DFT results

Formula, Symmetry, Method, Remark, Result, measured
RbInBr₂, C2/c, MACE-MPA-0 (machine-learned potential), doubtful: it relaxed to a cell whose proportions differ from the given one's by over 8%, shear modulus (Hill average) 4.31 GPa; Young's modulus (Hill average) 11.24 GPa; highest zone-centre vibration of the computed cell 92.74 cm⁻¹; Poisson's ratio (Hill average) 0.305; longitudinal speed of sound in a polycrystal 2.080 km/s; transverse speed of sound in a polycrystal 1.102 km/s, -
Ag2HgGeS3Te, Cm, PET-OMAD-S (machine-learned potential), -, shear modulus (Hill average) 15.53 GPa; Young's modulus (Hill average) 42.01 GPa; Poisson's ratio (Hill average) 0.352; longitudinal speed of sound in a polycrystal 3.331 km/s; transverse speed of sound in a polycrystal 1.590 km/s; elastic Debye temperature 184.3 K, -
Y₅Sc₃P₈, R3̄m, PET-OMAD-S (machine-learned potential), -, shear modulus (Hill average) 57.40 GPa; Young's modulus (Hill average) 141.1 GPa; elastic constant C11 158.3 GPa; elastic constant C12 42.05 GPa; elastic constant C13 59.57 GPa; elastic constant C33 141.6 GPa, -
Ba₂RuAlO₆, Fm3̄m, HSE06, not the ground state, shear modulus (Hill average) 102.3 GPa; Young's modulus (Hill average) 257.3 GPa; elastic constant C11 264.9 GPa; elastic constant C12 132.6 GPa; elastic constant C44 137.1 GPa; largest spin moment on one atom 1.768 μB, -
Cu₃NiV₄O₁₄, P1, r²SCAN, -, shear modulus (Hill average) 31.61 GPa; Young's modulus (Hill average) 84.68 GPa; largest spin moment on one atom 1.644 μB; Poisson's ratio (Hill average) 0.340; longitudinal speed of sound in a polycrystal 5.798 km/s; transverse speed of sound in a polycrystal 2.858 km/s, -
Sb₂Te₃, Fdd2, PBEsol, -, shear modulus (Hill average) 13.00 GPa; Young's modulus (Hill average) 32.94 GPa; Poisson's ratio (Hill average) 0.267; longitudinal speed of sound in a polycrystal 2.510 km/s; transverse speed of sound in a polycrystal 1.415 km/s; elastic Debye temperature 147.5 K, "Sb2Te3 (R-3m): shear modulus = 18 GPa (polycrystal, 300 K, resonant ultrasound), Young's modulus = 45 GPa (polycrystal, 300 K, resonant ultrasound), longitudinal speed of sound = 2.95 km/s (polycrystal, 300 K, resonant ultrasound), transverse speed of sound = 1.75 km/s (polycrystal, 300 K, resonant ultrasound), Debye temperature = 162 K"
Sr₂Pd₂In₃, C2/m, PET-MAD-S 1.6 (machine-learned potential), -, shear modulus (Hill average) 26.44 GPa; Young's modulus (Hill average) 68.26 GPa; Poisson's ratio (Hill average) 0.291; longitudinal speed of sound in a polycrystal 3.589 km/s; transverse speed of sound in a polycrystal 1.949 km/s; elastic Debye temperature 221.5 K, -
BeCd₃Se₄, P4̄3m, HSE06, -, shear modulus (Hill average) 21.80 GPa; Young's modulus (Hill average) 57.89 GPa; elastic constant C11 74.22 GPa; elastic constant C12 46.74 GPa; elastic constant C44 29.72 GPa; Poisson's ratio (Hill average) 0.327, -